1. Ga5AlAsSb5 (Pm), B substituting for Ga (site 5 of 5), 1 in 20: B3LYP+SOC calculated widest gap near the Fermi level 0.671 eV, calculated gap between filled and empty levels 0.671 eV
2. monoclinic SnIrS4 (C2/m, #12), two-dimensional structure, 4 layers: r²SCAN+SOC density of states within about 0.2 eV of the Fermi level 0.640 states/eV per atom
3. monoclinic W2S3Te (P2/m, #10), two-dimensional structure, 3 layers: LDA (remark: doubtful) electron affinity 3.75 eV
4. Fe3Al (Fm-3m): r²SCAN+SOC density of states within about 0.4 eV of the Fermi level 0.766 states/eV per atom, largest spin moment on one atom 2.622 μB, largest orbital moment on one atom, in size 0.075 μB [measured: ordered moment = 2.14 μB (for Fe, Fe I site)]
5. tetragonal Al5FeRu4 (P4/mmm, #123), (110) face, 4.2 Å film: HSE net magnetic moment 0.48 μB per atom
6. H2NiSeO5 (C2/c), neutral O vacancy (next to 2 H), 36-atom cell, from the pure elements: HSE (remark: doubtful: it includes the strain energy of another functional's geometry) formation energy 4.16 eV
7. IrNi5 (Cm), (010) surface, 6.4 Å film: HSE density of states within about 0.2 eV of the Fermi level 0.178 states/eV per atom, spin polarisation near the Fermi level 13.85 %, largest spin moment on one atom 1.143 μB
8. Co6AlGe (P4/mmm), neutral Co vacancy (site 3 of 3), 32-atom cell, from the pure elements: SevenNet-0 (machine-learned potential) formation energy 0.90 eV
9. tetragonal Pt2Fe (I4/mmm, #139), (001) face, 22.6 Å film: HSE12s (remark: doubtful: it includes the strain energy of another functional's geometry) surface energy 1.34 J/m²
10. stannite HgCu2SiTe4 (I-42m, #121), palladium-for-silicon substitution (Pd_Si), 1 in 4: r²SCAN+rVV10 calculated gap between filled and empty levels 0.000 eV
11. Cu2PtC6N8H6 (P-3m1), neutral C-on-Cu antisite, 69-atom cell, from the pure elements: r²SCAN+D3(BJ) formation energy 8.43 eV
12. monoclinic Ni2MnRhSe8 (C2/m, #12): r²SCAN+rVV10 (remark: not the ground state) density 6.564 g/cm³, mean distance to the nearest neighbour 2.407 Å, lattice constant a 12.47 Å, lattice constant b 7.171 Å, lattice constant c 5.131 Å, β of the conventional cell 90.24 °
13. orthorhombic PtPd5ScMg (I2_12_12_1, #24): HSE density of states within about 0.4 eV of the Fermi level 0.628 states/eV per atom, energy of mixing from MgScPd6 and MgScPt6 in the P4/mmm structure 6.800 meV/atom
14. monoclinic Fe2La2CSi2 (C2/m, #12): OFR2 (remark: doubtful: it includes the strain energy of another functional's geometry) formation energy -0.63 eV per atom
15. CuAu-ordered InCuS2 (P-4m2, #115): WC shear modulus (Hill average) 25.76 GPa, Young's modulus (Hill average) 69.53 GPa, elastic constant C11 123.4 GPa, elastic constant C12 43.05 GPa, elastic constant C13 65.68 GPa
16. hexagonal Bi5TiLa3 (P6_3/mcm, #193), scandium-for-lanthanum substitution (Sc_La), 1 in 12: r²SCAN substitution energy 1.56 eV
17. Ti2Ru3IrAl2 (P4/mmm), neutral Ru-on-Ti antisite, 32-atom cell, from the pure elements: r²SCAN formation energy 2.75 eV
18. monoclinic Zn2Ca3Si4 (C2/m, #12): r²SCAN+rVV10 calculated band gap 0.00 eV
19. tetragonal CoLaBN (P4/nmm, #129), (100) face, 16.6 Å film: TASK density of states within about 0.2 eV of the Fermi level 0.209 states/eV per atom
20. orthorhombic HgSrGeSe4 (Ama2, #40): HSE calculated widest gap near the Fermi level 2.069 eV, calculated gap between filled and empty levels 2.069 eV [measured: band gap = 2.42 eV (powder)]
21. Au3Ge2 (P-1), (010) surface, 10.5 Å film: GGA-PBEsol mean distance to the nearest neighbour 2.563 Å, distance between the film's outermost nuclei 8.709 Å, shortest distance between two atoms 2.515 Å
22. Ti2RhPtCu2Al2 (P-4m2), neutral Cu vacancy (site 1 of 2), 32-atom cell: r²SCAN mean outward shift of the defect site's first shell of neighbours -0.061 Å, largest shift of a host atom 0.122 Å
23. Be2SnGeP4 (I-4), (100) surface, 10.5 Å film: vdW-DF2 (remark: doubtful: the cells may differ in a second way, such as a distortion that only some of them made, so their differences needn't come from the stated change) electron affinity 4.40 eV
24. Bi2S2Se (Immm), (010) surface, 11.1 Å film: LAK electron affinity 3.81 eV
25. Y2Cu8Al3Ga (P-4m2): GGA-PBEsol formation energy -0.34 eV per atom
26. RhCo2Ni3Al6 (P4/mmm), neutral Co vacancy, 48-atom cell: r²SCAN mean outward shift of the defect site's first shell of neighbours -0.039 Å, largest shift of a host atom 0.056 Å
27. monoclinic Sn6Cu3Co (P2_1/c, #14), (001) face, 13.7 Å film: r²SCAN work function 4.34 eV
28. monoclinic W3NbS3Se5 (Cm, #8), neutral selenium vacancy (V_Se) (site 5 of 5), 24-atom cell: HSE03 density of states within about 0.4 eV of the Fermi level 0.140 states/eV per atom
29. monoclinic PdBaO3 (C2/m, #12), (110) face, 9.7 Å film: r²SCAN ionization potential 3.98 eV
30. tetragonal PtRh2Ru (I-4m2, #119), (100) face, 9.5 Å film: GGA-PBEsol work function 5.30 eV
31. trigonal GeBiTe3 (P-31m, #162): GW (G₀W₀@r²SCAN) calculated band gap 0.84 eV
32. orthorhombic Au4SrBa (Immm, #71): r²SCAN formation energy -0.80 eV per atom